DFT results

| Formula | Space group | Case | Theory | Remark | Result | expt. |
|---|---|---|---|---|---|---|
| Ti2NiMnO6 | R3 | neutral antisite Ni on the Mn sublattice (Ni_Mn), periodic cell with 40 atoms | DFT-LDA | - | theoretical energy gap between occupied and unoccupied states 0.215 eV | - |
| Ge2Si | C2/m | neutral antisite Ge on the Si sublattice (Ge_Si), biaxially strained by +0.5% in the (001) plane ({311} in cubic notation), cell of 36 atoms, germanium-rich conditions | DFT (PBE) | doubtful: it includes the strain energy of another functional's geometry | formation energy 0.18 eV | - |
| WTaSe4 | P-6m2 | neutral Se-on-Ta antisite, 24-atom cell | rev-vdW-DF2 | - | mean density of states in a window of roughly ±0.4 eV centred on E_F 0.223 states/eV per atom | - |
| NbIr3 | - | (111) film, about 9 Å thick, with Co for the outermost Ir | DFT (PBE) | doubtful | distance from a substituent to the closest unsubstituted atom of the slab 2.526 Å | - |
| B2 CoFe | Pm-3m | (110) surface, 12.1 Å film | LDA (VWN) | - | mean density of states in a window of roughly ±0.2 eV centred on E_F 0.748 states/eV per atom; spin polarization near the Fermi level -55.32 %; highest spin moment of any atom 2.834 μ_B | - |
| TiZrN2 (10-10) | R-3m | 5.4 Å thick film | DFT (PBEsol) | - | E_vac − E_F 3.86 eV | - |
| Janus PtSSe | P3m1 | sheet, number of layers: 2 | rev-vdW-DF2 | doubtful | valence band maximum below the vacuum level 4.70 eV | - |
| CuInSnO4 | Imma | - | DFT (r2SCAN) | - | unit cell dimension a 6.077 Å; cell parameter along the b axis 6.421 Å; unit-cell parameter c 9.186 Å; ρ 6.691 g/cm3; average nearest-neighbor distance 2.060 Å; mean Sn–neighbor distance (4 nearest neighbors) 2.033 Å | - |
| wurtzite ZnO (10-10) | - | 5.6 Å thick film | PBE+rVV10L | - | valence band maximum below the vacuum level 5.82 eV | ionisation energy 7.82 eV ((10-10) face) |
| α-Li3N | - | - | HSE06@PBE | - | theoretical energy gap 2.08 eV | band gap 2.2 eV (300 K) |
| wurtzite AlP | P63mc | (10-10) surface, 13.4 Å film | MS2 | - | theoretical minimum direct band gap 2.399 eV | bulk AlP (F-43m): smallest direct gap 3.56 eV (300 K) |
| BiSbTe3 | P2/m | - | DFT-LDA | - | cell volume per atom 31.9 Å^3/atom | - |